DFT results

When MgZrIrRh in F4̄3m, cubic (constrained to the MgTiIrRh lattice) is calculated with TPSS, the D(E) averaged from about 0.2 eV below to about 0.2 eV above EF is 0.199 states/eV per atom and the mean carrier speed at the Fermi energy is 4.859 10⁵ m/s.
We ran MACE-MPA-0 (machine-learned potential) on perovskite GdScO₃ (-1% uniaxial deformation along [001]) and found that its elastic strain energy is 0.825 meV atom⁻¹ and its uniaxial normal stress (compression negative) is -2.060 GPa.
When ZnPd₂Cu in Fm3̄m, cubic is calculated with r²SCAN, the ΔEf is -0.42 eV per atom.
When SnGeBi₂Te₅ in R3m, rhombohedral (+2.4% uniaxial deformation along [11̄00]) is calculated with rev-vdW-DF2, the computed energy band gap is 0.21 eV.
When Hf₂Mo in I4/mmm, tetragonal is calculated with LDA, the cell volume per atom is 18.5 Å³ per atom.
We ran r²SCAN on Pb2HfTiO6 in Imm2 (at 8 GPa) and found that its lowest zone-center optical phonon frequency (negative if imaginary) is 39.86 1/cm.
We ran r2SCAN+rVV10 on CaFeOS in Cmc2₁, orthorhombic (constrained to the CaCoOS lattice) and found that its computed energy band gap is 0.58 eV. Experimentally, unstrained CaFeOS (polar hexagonal layered, CaZnOS type, P63mc) has a band gap of 1.43 eV (powder, diffuse reflectance UV-visible spectroscopy).
When MgAu₂SnSe₃Te in Cm, monoclinic is calculated with GGA-PBEsol (remark: without LO-TO splitting), the top zone-centre optical mode is 281 1/cm.
We ran OFR2 on Cs₂BaH₄ in I4/mmm, tetragonal and found that its cell volume per atom is 28.6 Å³ per atom.
We ran GGA-PBEsol on ZnP₂ in Pna2₁, orthorhombic and found that its lowest zone-center optical phonon frequency (negative if imaginary) is 83.91 1/cm, its average ε∞ is 10.21, its directionally averaged lattice thermal conductivity κL at room temperature is 20.88 W/m-K, its mean κ_lat of the monoisotopic crystal at room temperature is 21.57 W/m-K and its static refractive index n(0) averaged over directions is 3.196. Experiment gives ZnP2 (P41212) a thermal conductivity of 14 W/(m K) (single crystal, 300 K) and a refractive index of 3.115 (single crystal, at 632.8 nm, along c, 293 K).
We ran optB88-vdW on RuAg4 in R-3m and found that its magnetic moment per atom is 0.17 Bohr magnetons per atom.
We ran HSE on ordered Sc₀.₃₇₅In₀.₃₇₅Al₀.₂₅N in P2/m, monoclinic and found that its computed energy band gap is 3.15 eV.
We ran GGA-PBEsol on MgAs2 in I4122 (remark: without LO-TO splitting) and found that its top zone-centre optical mode is 296 1/cm.
When TaVN in P3̄m1, trigonal (constrained to the TaNbN lattice) is calculated with r²SCAN, the ρ(300 K) is 42.0 μΩ-cm.
We ran GGA-PBEsol on Hf₂CrN₃ in Immm, orthorhombic ((001) plane strained biaxially by -1.5%) (remark: without LO-TO splitting) and found that its top zone-centre optical mode is 656 1/cm.
We ran GGA-PBEsol on Cs2Sn2BrCl5 in Cm and found that its cell volume per atom is 33.0 Å³ per atom.